{"compound": "Sr2FeAlO5", "space_group": "Ima2, orthorhombic", "method": "r2SCAN+U", "mean atomic volume [A^3/atom]": 12.8}
{"compound": "RbCu2AuTe2", "space_group": "C2/m, monoclinic", "method": "r2SCAN+rVV10", "mean atomic volume [A^3/atom]": 25.3}
{"compound": "Fe3Sb", "space_group": "I4/mmm, tetragonal", "method": "DFT (r2SCAN)", "mean atomic volume [A^3/atom]": 14.0}
{"compound": "LuYTa2O8", "space_group": "C2, monoclinic", "method": "PBE0", "mean atomic volume [A^3/atom]": 12.1}
{"compound": "LiPbBr3", "space_group": "Cmcm, orthorhombic", "method": "DFT (r2SCAN)", "mean atomic volume [A^3/atom]": 26.7}
{"compound": "K5Nb(CN)8", "space_group": "P31m, trigonal", "method": "DFT (r2SCAN)", "mean atomic volume [A^3/atom]": 21.1, "lab value": "K5Nb(CN)8 (I-4): volume = 17.67 Å³/atom (diffraction)"}
{"compound": "BaCu2O2Br", "space_group": "I4/m, tetragonal", "method": "r2SCAN+rVV10", "mean atomic volume [A^3/atom]": 20.6}
{"compound": "CaB2O4", "space_group": "P21", "system": "no spin", "method": "r2SCAN+U", "mean atomic volume [A^3/atom]": 9.0, "lab value": "CaB2O4 (Pccn): volume = 10.35 Å³/atom (diffraction)"}
{"compound": "Li2O2", "space_group": "P42/mnm, tetragonal", "method": "DFT (r2SCAN)", "mean atomic volume [A^3/atom]": 9.6, "lab value": "Li2O2 (P63/mmc): volume = 8.37 Å³/atom (diffraction)"}
{"compound": "Hg7O6Cl2", "space_group": "C2, monoclinic", "method": "r2SCAN+D4", "mean atomic volume [A^3/atom]": 18.6}
{"compound": "Rb2CoF6", "space_group": "I4/mmm", "method": "DFT (r2SCAN)", "mean atomic volume [A^3/atom]": 16.6, "lab value": "Rb2CoF6 (Fm-3m): volume = 16.82 Å³/atom (diffraction)"}
{"compound": "Eu3Bi2S6", "space_group": "C2/m", "method": "r2SCAN+rVV10", "mean atomic volume [A^3/atom]": 27.3}
{"compound": "Rb2ScGaF6", "space_group": "Fm-3m, cubic", "method": "DFT (r2SCAN)", "mean atomic volume [A^3/atom]": 18.0}
{"compound": "NH4MoCl4", "space_group": "C2, monoclinic", "method": "r2SCAN+rVV10", "mean atomic volume [A^3/atom]": 15.8}
{"compound": "Ta3C2", "space_group": "R-3m, rhombohedral", "system": "spin-unpolarized", "method": "DFT (r2SCAN)", "mean atomic volume [A^3/atom]": 12.7}
{"compound": "Ta2NiTe3", "space_group": "C2/m, monoclinic", "method": "r2SCAN+rVV10", "mean atomic volume [A^3/atom]": 23.4}